Formula; Space group; Case; Functional; Remark; Result; lab value
Ag2LaSi2; I4/mmm, No. 139; -; r²SCAN; -; ΔHf -0.49 eV/atom; -
InCa4N; Cmcm, No. 63; -; r²SCAN+rVV10; the magnetic order is undecided; magnetic moment per atom 0.02 μB/atom; -
Ca2SF2; P-3m1, No. 164; -; an estimate of Ce³⁺'s light (r²SCAN+U ΔSCF and a learned potential's force constants); -; "estimated ΔE_Stokes(Ce³⁺) 0.21 eV; estimated FWHM of each of the two Ce³⁺ emission bands at 300 K 182 meV"; -
Cr2V3(105) slab; I4/mmm, No. 139; -; r²SCAN; -; surface energy per unit area 2.75 J m⁻²; -
Ti3FeKO8; Cm, No. 8; -; r²SCAN+U; -; magnetic moment per atom 0.00 μB/atom; -
L21 AlZrNi2; -; -; r²SCAN; -; "calculated density 6.95 g/cm^3; decomposition energy ΔEd (compound minus competing phases) 31 meV per atom; atomisation energy per atom 5.25 eV/atom; density of states at the Fermi level 0.78 per eV per atom"; -
SrHf(BO3)2; R-3; -; derived from HSE06, and from the study of self-trapping (r²SCAN+rVV10, with the carrier's self-interaction removed), with any spin-orbit correction; -; calculated separation of the self-trapped hole level from the CBM (any SOC correction included in the gap) 4.84 eV; -
Sr3Cu4Ge4; Immm; (017) surface; r²SCAN; -; WF 3.44 eV; -
LuBi7V24O72; C2; -; r²SCAN; -; "calculated density 4.23 g/cm^3; decomposition energy ΔEd (compound minus competing phases) 50 meV per atom; atomisation energy per atom 5.57 eV/atom"; -
chalcopyrite MgSiP2; I-42d, No. 122; -; HSE; -; magnetic moment per atom 0.00 μB/atom; -
Ni2GeSi; P2_1/m, No. 11; -; r²SCAN+rVV10; -; magnetic moment per atom 0.00 μB/atom; -
WTiRbO5F; Ima2, No. 46; -; HSE; -; "calculated minimum vertical gap between the valence and conduction bands 4.60 eV; calculated SOC-corrected band gap 4.34 eV"; -
BiLa2O5; P2_1/c, No. 14; -; HSE; -; "calculated density 7.31 g/cm^3; decomposition energy ΔEd (compound minus competing phases) 106 meV per atom"; -
TaCa2N3(010) slab; C2/c, No. 15; -; r²SCAN; -; E_vac − E_VBM 2.87 eV; -
HfV2O6; Pbcn; -; r²SCAN+U; -; volume per atom 10.1 Å³/atom; -
ThMg15; P-6m2; -; BEEF-vdW; -; volume per atom 24.3 Å³/atom; -
Nb7B6C3(101) slab; Cmmm, No. 65; -; r²SCAN; -; surface energy per unit area 2.27 J m⁻²; -
Al2Mg28CuKO32; Cmmm, No. 65; spin-restricted; r²SCANh; -; volume per atom 9.4 Å³/atom; -
Ni6MoHf; Pmm2, No. 25; -; r²SCAN; -; "G-modulus 80 GPa; Young's modulus of elasticity 215 GPa"; -
WMoC2; Pmm2; -; r²SCAN; -; volume per atom 10.4 Å³/atom; -
AlNaTe2; I4/mcm, No. 140; -; r²SCAN; -; formation energy E_f of the most favorable swap defect between two different elements 2.47 eV; -
Ga2Gd3; P4/mbm, No. 127; -; r²SCAN; -; volume per atom 26.0 Å³/atom; Ga2Gd3 (I4/mcm): volume = 25.62 Å³/atom (diffraction)
CuTmS2; Pnma, No. 62; -; HSE; 4f levels left out; calculated band gap Eg 2.65 eV; -
Ir31Nb; Pm-3m, No. 221; spin-restricted; r²SCAN; -; "calculated density 21.97 g/cm^3; atomisation energy per atom 7.16 eV/atom; density of states at the Fermi level 0.906 per eV per atom"; -